rhombohedral Co2NiGe2 in R3m
functional: MACE-MPA-0 (machine-learned potential)
remark: without LO-TO splitting
top zone-centre optical mode: 254 cm-1

monoclinic Cu2Sc2SO3 in Cm
functional: r2SCAN
remark: without LO-TO splitting
top zone-centre optical mode: 626 cm-1

tetragonal ordered In0.5Ga0.5Sb in P-4m2, shear strain of +1.8% between the [110] and [001] directions
functional: PET-MAD-S 1.6 (machine-learned potential)
remark: without LO-TO splitting
top zone-centre optical mode: 212 cm-1

tetragonal AlSc4Zr in P4/mmm
functional: MACE-MPA-0 (machine-learned potential)
remark: without LO-TO splitting
top zone-centre optical mode: 253 cm-1

monoclinic SnSi4O9 in C2, at the lattice parameters of SnGe4O9
functional: r2SCAN
remark: without LO-TO splitting
top zone-centre optical mode: 972 cm-1

CuF3 in R-3c, +1.2% biaxial strain in the (10-10) plane
functional: WC
remark: doubtful: the pseudopotential, basis or grid may have caused an error; without LO-TO splitting
top zone-centre optical mode: 540 cm-1

Mn2FeSi in P4/mmm, on the lattice of Mn2FeZn
functional: HSE06
remark: doubtful: it relaxed to a cell whose proportions differ from the given one's by over 8%; without LO-TO splitting
top zone-centre optical mode: 261 cm-1

HfCoZn in Cmcm, +1.5% uniaxial strain along [100]
functional: r2SCAN
remark: without LO-TO splitting
top zone-centre optical mode: 263 cm-1

rhombohedral BeZn4S4Se in R3m
functional: r2SCAN
remark: without LO-TO splitting
top zone-centre optical mode: 587 cm-1

monoclinic SrBi2O4 in C2/m, biaxial ε∥ = +0.75%, (100) plane
functional: r2SCAN+D3(BJ)
remark: without LO-TO splitting
top zone-centre optical mode: 682 cm-1

triclinic Se5S3 in P1, at a pressure of 2 GPa
functional: r2SCAN+D3(BJ)
remark: without LO-TO splitting
top zone-centre optical mode: 421 cm-1

tetragonal Cu2NiPt in P4/mmm, at the lattice parameters of Cu2NiCo
functional: PBEsol
remark: without LO-TO splitting
top zone-centre optical mode: 316 cm-1

cubic H in Pa-3, at a pressure of 1 GPa
functional: r2SCAN+D3(BJ)
remark: without LO-TO splitting
top zone-centre optical mode: 4409 cm-1
measured: H2 (P63/mmc) at ambient pressure: highest zone-centre phonon 4150 cm⁻¹ (coherent Raman spectroscopy of the Q1(0) vibron)

GaAl3N2P2 in P3m1
functional: r2SCAN
remark: without LO-TO splitting
top zone-centre optical mode: 713 cm-1

AgAu2Al in P63/mmc
functional: PBEsol
remark: without LO-TO splitting
top zone-centre optical mode: 279 cm-1

Ti2PdPtZn2In2 in P-4m2
functional: HSE06
remark: without LO-TO splitting
top zone-centre optical mode: 242 cm-1

tetragonal LaPtGe3 in I4mm, +1.5% uniaxial strain parallel to [001]
functional: PBEsol
remark: without LO-TO splitting
top zone-centre optical mode: 235 cm-1

monoclinic Cd6TeS4Se in Cm
functional: r2SCAN
remark: without LO-TO splitting
top zone-centre optical mode: 283 cm-1

tetragonal MoCu4Al3 in P4/mmm, at the lattice parameters of MoRu4Al3
functional: PBEsol
remark: without LO-TO splitting
top zone-centre optical mode: 311 cm-1

beta-Mg2Si
functional: LDA
remark: without LO-TO splitting
top zone-centre optical mode: 288 cm-1
measured: highest zone-centre phonon 266.9 cm⁻¹ (300 K, infrared-active TO mode)

tetragonal MgAg2SnSe4 in P-42m, at the lattice parameters of MgAg2SnS4
functional: SevenNet-l3i5 (machine-learned potential)
remark: without LO-TO splitting
top zone-centre optical mode: 341 cm-1

zinc-blende BeSe in F-43m
functional: PBEsol
remark: without LO-TO splitting
top zone-centre optical mode: 509 cm-1
measured: BeSe (F-43m): highest zone-centre phonon 501 cm⁻¹ (film, Raman scattering)

trigonal Cd3ZnS2Te2 in P3m1, at a pressure of 4.5 GPa
functional: PET-MAD-S 1.6 (machine-learned potential)
remark: without LO-TO splitting
top zone-centre optical mode: 330 cm-1

Pb2HfTiO6 in Imm2, at 12 GPa
functional: HSE06
remark: without LO-TO splitting
top zone-centre optical mode: 886 cm-1